Calculated properties

Calculations on the yttrium gallium telluride Y<sub>2</sub>GaTe [R-3m] (lattice fixed to that of La<sub>2</sub>GaTe) with r2SCAN meta-GGA yield a ⟨d<sub>NN</sub>⟩ of 3.166 Å and an avg. NN distance at the Y site (6 neighbors) of 3.218 Å.
With HISS+SOC, we obtain for Ga<sub>3</sub>InP<sub>3</sub>As [Cm] a calculated minimum direct band gap of 2.141 eV.
Calculations on Zr2PdZn [P4/mmm] with DFT (PBEsol) yield an incompressibility of 135 GPa.
Calculations on the barium hafnium zirconium oxide Ba<sub>2</sub>HfZrO<sub>6</sub> [P4/mmm] (biaxial ε<sub>∥</sub> = -0.8%, (001) plane) with r2SCAN meta-GGA yield a lowest zone-center optical phonon frequency (negative if imaginary) of 77.14 cm-1, an average κ<sub>L</sub> at 300 K of 6.411 W/(m K), a basal-plane (⊥ c) lattice thermal conductivity at T = 300 K of 6.387 W/(m K), a κ<sub>L</sub>,c(300 K) of 6.460 W/(m K) and an average κ<sub>L</sub> at 300 K (isotopically pure) of 6.449 W/(m K).
Calculations on the chromium niobium tungsten nitride CrNbWN<sub>3</sub> [P3m1] with r2SCAN meta-GGA (remark: not the ground state; doubtful) yield a formation energy of -0.61 eV per atom.
With r2SCAN meta-GGA, we obtain for VMnAl2 [F-43m] (-3% uniaxial strain along [110], other dimensions held) (remark: without LO-TO splitting) a highest-frequency Γ mode without LO–TO splitting of 456 cm-1.
With DD-RSH-CAM, we obtain for the copper niobium oxide CuNbO<sub>3</sub> [C2/m] ((100) biaxial strain, ε<sub>∥</sub> = +3%, ε<sub>⊥</sub> = 0) a calculated minimum direct band gap of 3.185 eV. When unstrained CuNbO3 (C2/m) is measured, the smallest direct gap is 2.09 eV (powder, diffuse reflectance).
With DFT (PBEsol), we obtain for the cesium potassium cobalt selenide Cs<sub>2</sub>KCo<sub>3</sub>Se<sub>6</sub> [C2/m] ((100) biaxial strain, ε<sub>∥</sub> = +2.4%, ε<sub>⊥</sub> = 0) a strain energy of 9.736 meV atom⁻¹ and an avg. in-plane stress (+ = tension) of 2.783 GPa.
Calculations on intermetallic NbPtGa [F-43m] with DFT (PBEsol) yield a ν<sub>VRH</sub> of 0.327, a longitudinal sound velocity v<sub>l</sub> (polycrystalline) of 5.037 km s⁻¹, a transverse wave speed c<sub>T</sub> in a polycrystalline solid of 2.554 km s⁻¹ and a θ<sub>D</sub> from the mean sound velocity of 325.7 K.
With r2SCAN meta-GGA, we obtain for the sodium lithium nickel oxide NaLiNi<sub>2</sub>O<sub>4</sub> [P-1] a mean atomic volume of 9.2 Å3/atom.
With DFT (PBEsol), we obtain for intermetallic CrNi<sub>3</sub> [Pm-3m] (lattice fixed to that of CrIr<sub>3</sub>) a lowest zone-center optical phonon frequency (negative if imaginary) of 141.6 cm-1.
Calculations on Cu<sub>2</sub>AuAsTe<sub>4</sub> [I-42m] (lattice fixed to that of AgCu<sub>2</sub>AsTe<sub>4</sub>) with HSE03 yield a calculated bandgap of 0.00 eV.
With DFT (PBEsol), we obtain for the indium aluminum nitride In<sub>2</sub>Al<sub>3</sub>N<sub>5</sub> [R3m] (under 5 GPa pressure) (remark: without LO-TO splitting) a highest-frequency Γ mode without LO–TO splitting of 848 cm-1.
With DFT (PBEsol), we obtain for the zinc copper arsenide Zn<sub>2</sub>CuAs [Fm-3m] a formation energy of 0.21 eV per atom.
With r2SCAN meta-GGA, we obtain for Na2LiRhCl6 [R3] (+0.8% uniaxial strain along [0001]) an average transverse strain of -0.108 %.
With HSE12s+SOC, we obtain for the yttrium scandium gold germanide YScAu<sub>2</sub>Ge<sub>2</sub> [P3m1] a calculated bandgap of 0.00 eV.
With PET-OMat-S (machine-learned potential), we obtain for intermetallic W<sub>2</sub>CrMo<sub>3</sub> [Amm2] a formation energy of 0.04 eV per atom.
With rVV10, we obtain for TlNbOBr4 [C2] (at 3 GPa) a mean atomic volume of 25.0 Å3/atom.
With Stillinger-Weber (force field), we obtain for Cd2HgSe2Te [Cm] a G<sub>VRH</sub> of 23.00 GPa, an isotropic Young's modulus in the Voigt–Reuss–Hill (VRH) scheme of 59.63 GPa, a ν<sub>VRH</sub> of 0.296, a longitudinal sound velocity v<sub>l</sub> (polycrystalline) of 3.465 km s⁻¹, a transverse wave speed c<sub>T</sub> in a polycrystalline solid of 1.865 km s⁻¹ and a θ<sub>D</sub> from the mean sound velocity of 200.0 K.
With DFT (PBEsol), we obtain for KAuCl2 [P63/mmc] an electron effective mass m* of 0.71 mₑ.
Calculations on the titanium molybdenum selenide TiMo<sub>2</sub>Se<sub>6</sub> [P3m1] with HSE06+D3(BJ) yield a mean atomic volume of 19.3 Å3/atom.
Calculations on the zinc mercury telluride ZnHgTe<sub>2</sub> [P3m1] (biaxial ε<sub>∥</sub> = -3%, (11-20) plane) with WC yield a mean atomic volume of 31.1 Å3/atom.
Calculations on SrCaSc2N2O2 [Pm] with MACE-MPA-0 (machine-learned potential) yield a mean atomic volume of 17.0 Å3/atom.
With r2SCAN meta-GGA, we obtain for the silver manganese thallium telluride AgMn<sub>2</sub>TlTe<sub>4</sub> [I-42m] an electron effective mass m* of 0.63 mₑ.
Calculations on Cs<sub>6</sub>OTeS [P3m1] with r2SCAN meta-GGA yield a highest Gamma-point phonon wavenumber of the calculated cell of 230.2 cm-1.
Calculations on monoclinic wolframite scandium niobate (lattice fixed to that of InNbO<sub>4</sub>) with ωB97X yield a calculated bandgap of 10.16 eV. Measurements on ScNbO4 (P2/c) find an optical gap of 4.8 eV (from a fit with excitons, not a Tauc plot, at room temperature, by diffuse reflectance, on a powder).
With HISS+SOC, we obtain for Al<sub>2</sub>In<sub>2</sub>AsP<sub>3</sub> [R3m] a calculated bandgap of 1.72 eV.
Calculations on intermetallic TiCu<sub>3</sub> [P4/mmm] with DFT (PBEsol) yield a density of states N(E) averaged over approximately E<sub>F</sub> ± 0.2 eV of 0.720 states/eV per atom and an average band velocity magnitude at E<sub>F</sub> of 4.183 10⁵ m/s.
With r2SCAN meta-GGA, we obtain for Hg<sub>4</sub>SeS<sub>3</sub> [P-43m] a mean atomic volume of 27.0 Å3/atom.
Calculations on TaTi2SiC4 [P3m1] with HSEsol yield a c<sub>33</sub> of 318.5 GPa, a c<sub>44</sub> of 45.90 GPa, a ν<sub>VRH</sub> of 0.347, a longitudinal sound velocity v<sub>l</sub> (polycrystalline) of 7.097 km s⁻¹, a transverse wave speed c<sub>T</sub> in a polycrystalline solid of 3.438 km s⁻¹ and a θ<sub>D</sub> from the mean sound velocity of 497.2 K.
With WC, we obtain for the cesium silver hydride CsAgH<sub>3</sub> [I4/mmm] (remark: doubtful: it includes the strain energy of another functional's geometry) a formation energy of -0.02 eV per atom.
With DFT (PBEsol), we obtain for the silver zinc vanadium sulfide AgZnVS<sub>4</sub> [I-4] a ρ<sub>calc</sub> of 3.830 g/cm3, a ⟨d<sub>NN</sub>⟩ of 2.223 Å, a lattice parameter a of 5.517 Å, a length of lattice vector c of 10.04 Å and an average bond length from S to its 2 closest atoms of 2.233 Å.